DFT results

[HSE06+D3] hexagonal cesium platinide (Cs2Pt) (P6_3/mmc): calculated bandgap energy = 1.86 eV
[HSE06] Rb8Hg2Al5VTe16 (P-42m): calculated bandgap energy = 1.23 eV
[HSE06] hexagonal Zn3BO3F3 (P6_3/m): calculated bandgap energy = 5.38 eV
[HSE06] rhombohedral Be11CaSe12 (R-3c): calculated bandgap energy = 2.94 eV
[HSE06] pyrite-type rhodium ditelluride: calculated bandgap energy = 0.00 eV; vs experiment: band gap 0 eV (a metal, no gap)
[G0W0 with spin-orbit coupling] Pd2ThS4 (I41/a): calculated bandgap energy = 1.51 eV
[HSE06] triclinic Al2MgSi10O24 (P1): calculated bandgap energy = 6.17 eV
[r2SCAN+rVV10] orthorhombic Mo3Nb2O14 (Imm2): calculated bandgap energy = 1.63 eV
[HSE06] magnetoplumbite-type strontium hexagallate: calculated bandgap energy = 3.99 eV
[r2SCAN+rVV10] rhombohedral Zn2Sr3As2S2 (R-3m): calculated bandgap energy = 1.00 eV
[HSE06] trigonal SiOS3 (P3_1): calculated bandgap energy = 2.83 eV
[HSE06] hexagonal potassium octafluorotantalate (K3TaF8) (P6_3mc): calculated bandgap energy = 5.80 eV
[HSE06] La4Ni3O12 (R-3): calculated bandgap energy = 1.79 eV
[r2SCAN] orthorhombic WCo2N3 (Cmc2_1): calculated bandgap energy = 0.00 eV
[HSE06] triclinic Re2Ta2CrO15 (P-1): calculated bandgap energy = 2.40 eV
[r2SCAN] tetragonal BaSrO4 (P4/mmm): calculated bandgap energy = 3.04 eV